Formula & Symmetry & System & experiment & Method & Remark & Result \\
\hline
rhombohedral CoPd(11-20) & R-3m & 8.0 Å thick layer & - & PBE & - & density of states within about 0.2 eV of the Fermi level 1.267 states/eV per atom; spin polarisation near the Fermi level -75.09 %; largest spin moment on one atom 2.046 μB \\
trigonal InAl2Sb3(11-20) & P3m1 & 4.4 Å thick layer & - & LDA & - & calculated smallest direct gap 1.400 eV \\
rhombohedral Ge2SiC(11-20) & R3m & 3.5 Å thick layer & - & PBE & doubtful: it includes the strain energy of another functional's geometry & surface energy 0.68 J/m2 \\
trigonal Al5GaN6(10-10) & P31m & 14.1 Å thick layer & - & PBEsol & - & electron affinity 2.95 eV \\
cuprite cuprous oxide(111) & - & 12.5 Å thick layer & - & rigid-ion Morse (force field) & - & surface energy 0.73 J/m2 \\
rock-salt titanium carbide(110) & Fm-3m & 9.1 Å thick layer & TiC (Fm-3m): mean surface energy 1.19 J/m² (polycrystal) & MEAM (force field) & - & surface energy 3.57 J/m2 \\
polar orthorhombic zirconia(100) & - & 7.9 Å thick layer & ZrO2 (monoclinic, P21/c): mean surface energy 1.9 J/m² (surface enthalpy, derived from experimental data) & MACE-MPA-0+D3(BJ) (machine-learned potential) & doubtful: the cells may differ in a second way, such as a distortion that only some of them made, so their differences needn't come from the stated change & surface energy 1.35 J/m2 \\
Al3P2As & Cm & - & - & PBE+D3 & - & energy of formation -0.60 eV/atom \\
orthorhombic Fe3NiB2 & Fmm2 & - & - & PET-OMat-S (machine-learned potential) & - & shear modulus (Hill average) 112.5 GPa; Young's modulus (Hill average) 288.6 GPa \\
B1 lutetium monosulfide & - & - & a = 5.348 Å (diffraction) & PBE & - & lattice constant a 5.384 Å; density 8.812 g/cm³; mean distance to the nearest neighbour 2.692 Å; mean distance from Lu to its 6 nearest neighbours 2.692 Å \\
monoclinic Bi2Sb2SeSTe4 & Cm & - & - & r2SCAN & - & mean electron mass 0.14 m_e \\
rhombohedral KLiTaNbO6 & R3 & - & - & PBE & doubtful: it includes the strain energy of another functional's geometry & energy of formation -2.56 eV/atom \\
tetragonal Na2Au & I4/mcm & - & volume 25.31 Å³/atom (diffraction) & PBEsol & - & volume 24.6 Å³/atom \\
marcasite-type OsP2 & Pnnm & (010) surface, 11.8 Å film & - & WC & doubtful: it includes the strain energy of another functional's geometry & surface energy 2.12 J/m2 \\
trigonal Ga2TeSe & P3m1 & two-dimensional (2D) nanosheet, layer count 2 & - & PBE+D3(BJ) & - & mean distance to the nearest neighbour 2.518 Å; height between the outermost atoms 13.02 Å; mean spacing of the layers 8.101 Å \\
triclinic Sc2InGa3Al6P12 & P1 & - & - & GFN1-xTB (tight binding) & - & bulk modulus 70 GPa \\
orthorhombic ZrNiGe2(100) & Pmn2_1 & 3.9 Å thick layer & - & LDA & - & work function 4.73 eV \\
TlGaPAs & P3m1 & (11-20) surface, 6.1 Å film & - & PBE & doubtful: it includes the strain energy of another functional's geometry & surface energy 0.31 J/m2 \\
β-Sn & I41/amd & (110) surface, 10.5 Å film & Sn (A5, I41/amd): work function 4.31 eV (photoelectric) & WC & - & work function 4.22 eV \\
In3PAs2 & Imm2 & (100) surface, 4.3 Å film & - & PBEsol & - & mean distance to the nearest neighbour 2.528 Å; distance between the film's outermost nuclei 2.793 Å; shortest distance between two atoms 2.484 Å \\
tetragonal HfNbO4 & I4_1/a & - & - & PBE & - & lattice constant a 5.090 Å; lattice constant c 10.44 Å; density 8.240 g/cm³; mean distance to the nearest neighbour 2.005 Å; shortest distance between two atoms 1.979 Å \\
rhombohedral MgSnN2 (magnesium tin nitride) & R3m & (11-20) surface plane, 6.7 Å thick layer & - & LDA & - & electron affinity 4.91 eV \\
IrPtGeSi & P21/m & - & - & PET-OMat-S (machine-learned potential) & - & bulk modulus 177 GPa \\
orthorhombic tridymite (silica) & C222_1 & - & SiO2 (phase not stated): band gap 9.0 eV (300 K) & HSE06 & - & calculated widest gap near the Fermi level 7.285 eV; calculated gap between filled and empty levels 7.285 eV \\
monoclinic Hf2ZrTiN4 & P2/m & niobium-for-titanium substitution (Nb_Ti), 1-in-4 replacement & - & SCAN & doubtful: it includes the strain energy of another functional's geometry & substitution energy 1.28 eV \\
orthorhombic Sc2S3 (scandium(III) sulfide) & Fddd & lead-for-scandium substitution (Pb_Sc) (site 2 of 2), 1-in-16 replacement & undoped Sc2S3 (Fddd): band gap 2.8 eV & HSEsol & - & calculated widest gap near the Fermi level 1.008 eV; calculated gap between filled and empty levels 0.000 eV \\
hexagonal TiNb3C2N2(11-20) & P-6m2 & 7.6 Å thick layer & - & WC & doubtful: it includes the strain energy of another functional's geometry & surface energy 3.34 J/m2 \\
Eu2HgCd & I4/mmm & - & - & SCAN & doubtful & density of states within about 0.4 eV of the Fermi level 1.635 states/eV per atom; spin polarisation near the Fermi level 61.94 % \\
monoclinic TaSi4C5 & Cm & - & - & GFN1-xTB (tight binding) & - & density of states within about 0.4 eV of the Fermi level 0.285 states/eV per atom \\
CdBeSeTe & P3m1 & Bi substituting for Se, 1 in 9 & - & r2SCAN & - & calculated gap between filled and empty levels 0.000 eV \\
tetragonal CuRh2S4 & I4_1/amd & neutral copper vacancy defect (Vac_Cu), calculated in a cell of 28 atoms & - & PBEsol & - & mean outward shift of the defect site's first shell of neighbours -0.025 Å; largest shift of a host atom 0.041 Å \\
trigonal HfSSe & P3m1 & two-dimensional (2D) nanosheet, 1 layer thick & - & PBE & - & ionization energy 5.86 eV \\